Q: What does HSE06 give for a (010) slab of Cu$_{7}$Pt$_{3}$ [C2/m] (7.5 Å thin film)?
A: The computed bandgap energy is 0.00 eV.

Q: What does HSEsol give for a (010) slab of Al$_{2}$In$_{3}$P$_{5}$ [Cm] (4.0 Å thin film)?
A: The computed bandgap energy is 2.66 eV.
In experiments on Al2In3P5 (alloy, P63mc), the band gap is 2.23 eV (nanostructure, 300 K, photoluminescence).

Task: estimate the HSE06 result for Mg5HfAu6 [C2/m].
Answer: computed bandgap energy 0.00 eV

Task: estimate the r²SCANh result for SnZnGeO5 [C2/c, monoclinic].
Answer: computed bandgap energy 3.47 eV

Task: estimate the HSE06 result for a (110)-oriented slab of In$_{2}$Ir (~9 Å thick).
Answer: computed bandgap energy 0.00 eV

Q: What does HSE06 give for In$_{3}$BNP$_{3}$ [Cm]?
A: The computed bandgap energy is 0.71 eV.

Q: What does HSE06 give for a (110) slab of Al$_{4}$Y$_{5}$La [P4/mmm] (7.5 Å thin film)?
A: The computed bandgap energy is 0.00 eV.

Task: estimate the LDA result for a (101) film of IrAuSn4 (about 11 Å thick ({111} on the underlying cubic axes), with Pb for the outermost Sn).
Answer: computed bandgap energy 0.00 eV